Calculated properties

[PBEsol] cubic CoAgAl2 (Fm-3m, No. 225), under 10 GPa: atomic volume = 12.7 Å3/atom
[PBEsol] orthorhombic NbRh2Co (Ama2, No. 40): atomic volume = 13.4 Å3/atom
[r2SCAN] hexagonal GdPd2Al3 (P6/mmm, No. 191): atomic volume = 17.6 Å3/atom [experiment: volume 17.60 Å³/atom (diffraction)]
[PBEsol] Fr2CuCl5 (P4/mmm), -1.5% biaxial strain in the (001) plane: atomic volume = 32.0 Å3/atom
[SevenNet-0 (machine-learned potential)] LaLuO3 (Pm-3m): atomic volume = 15.1 Å3/atom
[PET-OMat-S (machine-learned potential)] tetragonal PdNiAu6 (I4/mmm, No. 139), -2% biaxial strain parallel to (001): atomic volume = 16.6 Å3/atom
[PET-MAD-S 1.6 (machine-learned potential)] orthorhombic GeSiCSn (I212121, No. 24), +2% uniaxial strain parallel to [010]: atomic volume = 18.1 Å3/atom
[PET-OMat-S (machine-learned potential)] monoclinic Ga4TiO8 (C2/m, No. 12), under 2 GPa: atomic volume = 11.5 Å3/atom
[r2SCAN] TiPd3 (Pmmn): atomic volume = 14.9 Å3/atom [experiment: TiPd3 (Pm-3m): volume 13.94 Å³/atom (diffraction)]
[rigid-ion Morse (force field)] delafossite copper(I) aluminate (R-3m, No. 166): atomic volume = 9.8 Å3/atom [experiment: volume 10.04 Å³/atom (diffraction)]
[WC] monoclinic Sn2Cu5S7 (C2, No. 5): atomic volume = 19.4 Å3/atom [experiment: volume 19.59 Å³/atom (293 K, diffraction)]
[SevenNet-0 (machine-learned potential)] rhombohedral CaScSeS (R3m, No. 160): atomic volume = 21.8 Å3/atom
[SevenNet-l3i5 (machine-learned potential)] HfTiRuNi (P4mm): atomic volume = 15.7 Å3/atom
[rev-vdW-DF2] rhombohedral PbP (R-3m, No. 166): atomic volume = 29.0 Å3/atom
[r2SCAN+rVV10] monoclinic C6H3Cl3 (C2/c, No. 15), under 1 GPa: atomic volume = 13.2 Å3/atom
[PBEsol] tetragonal Ca2SnS2Se2 (I4/mmm, No. 139): atomic volume = 25.6 Å3/atom